Task: estimate the PBEsol result for a sheet of CdMnCl4 (remark: doubtful).
Answer: mean electron effective mass 1.00 electron masses

Q: What does PBEsol give for Ca2HfSnO6 (Amm2) (remark: without LO-TO splitting)?
A: The highest zone-center phonon frequency is 817 cm⁻¹.

Q: What does r2SCAN give for Al2Zr2O7 (C2/m) (under an applied pressure of 8 GPa)?
A: The mean electron effective mass is 1.28 electron masses.

Task: estimate the PBE result for BeMg3Hg3S7 (R3m).
Answer: volume 23.9 Å³ per atom

Task: estimate the PBE0 result for InAlN2 (P3m1) (in the ScAlN2 lattice).
Answer: computed smallest direct gap 2.609 eV
As measured, Al0.5In0.5N (alloy, wurtzite, P63mc) has an optical gap of 2.56 eV (film, sputtered on sapphire, degenerate n-type 10^20-10^21 cm-3, Burstein-Moss shifted).

Task: estimate the PBEsol result for Hf2ZrTiSe8 (P-42m).
Answer: formation energy -1.00 eV per atom

Task: estimate the SCAN result for a two-dimensional crystal of bismuth tellurium chloride (BiTeCl) (εxx = +1.6%, other strain components zero, x ∥ shortest lattice vector).
Answer: computed smallest direct gap 2.026 eV

Task: estimate the PBEsol result for a two-dimensional crystal of HfTiS2Se2 (in-plane εxx = εyy = +0.5%).
Answer: mean distance to the nearest neighbour 2.491 Å, height between the outermost atoms 3.235 Å, shortest distance from Se to its first shell of neighbours 2.563 Å and longest distance from Se to its first shell of neighbours 2.634 Å

Task: estimate the PBE result for WMoCuAl5 (P4/mmm) ((110)-plane biaxial strain: +3%).
Answer: computed band gap 0.00 eV

Task: estimate the PBEsol result for HfN (Fm-3m) (on the lattice of TiN).
Answer: mean distance to the nearest neighbour 2.102 Å and mean distance from the Hf site to its 6 nearest neighbours 2.102 Å

Q: What does WC give for 4H-carborundum (initial space group P63mc, form 2)?
A: The computed band gap is 2.14 eV.
Experimentally, SiC (P63mc) has a band gap of 3.26 eV (4H, 300 K).

Task: estimate the PBEsol result for Ta2SiGe (Pmm2) (uniaxial ε_[010] = +1.5%, ε⊥ = 0) (remark: without LO-TO splitting).
Answer: highest zone-center phonon frequency 356 cm⁻¹

Task: estimate the PBE result for TaW6 (Fmmm) ((010)-plane biaxial strain: -2%).
Answer: density of states within about 0.2 eV of the Fermi level 0.399 states/eV per atom, energy relative to the unstrained cell 22.93 meV/atom and mean in-plane stress, positive in tension -11.20 GPa

Q: What does PBEsol give for NiPd2In (F-43m) (under an applied pressure of 2 GPa)?
A: The density of states within about 0.2 eV of the Fermi level is 0.519 states/eV per atom and the mean Fermi velocity is 5.150 10⁵ m/s.

Q: What does PBEsol give for rock-salt strontium monotelluride (Fm-3m) (under biaxial strain of +3% in the (001) plane, other dimensions fixed)?
A: The computed band gap is 1.68 eV.
In the lab, unstrained SrTe (Fm-3m) shows a smallest direct gap of 3.6 eV (optical spectroscopy).

Task: estimate the PET-OMat-S (machine-learned potential) result for SrCaTi2O6 (I-42m) (-3% biaxial strain in the (001) plane).
Answer: volume 11.4 Å³ per atom